PBE+D3 run on CaO6Sn2Sr [I-42m, No. 121] (remark: doubtful) finished: harmonic mean of the directional hole effective masses = 1.598 m_e
PBEsol run on ferroelectric LiO3Ta, (11-20)-plane biaxial strain: +2.4% finished: atomic volume = 11 Å³/atom [experiment: unstrained LiO3Ta (R3c): volume 10.56 Å³/atom (diffraction)]
LAK run on Co2Ni2RuSi10 [I4mm, No. 107] (remark: doubtful: it includes the strain energy of another functional's geometry) finished: E_form = -0.2 eV atom⁻¹
GW (G₀W₀@PBE) run on NbO4Y [P-4m2, No. 115] finished: calculated bandgap energy = 2.8 eV [experiment: NbO4Y (C2/c): band gap 4.1 eV (powder, absorption edge and luminescence excitation)]
HSE06@PBE run on monoclinic O3W [P2_1/c, No. 14] finished: calculated bandgap energy = 3.4 eV [experiment: band gap 2.7 eV (n-type)]
r2SCAN run on cubic NZr, (001)-plane biaxial strain: -1.2% finished: lowest optical phonon frequency at Γ (imaginary shown as negative) = 474.5 1/cm
PET-OMat-S (machine-learned potential) run on CdMnTe2 [I-42d, No. 122] (remark: not the ground state) finished: E_form = -0.3 eV atom⁻¹
SevenNet-l3i5 (machine-learned potential) run on N8Si3Zr3 [R3, No. 146] finished: atomic volume = 12 Å³/atom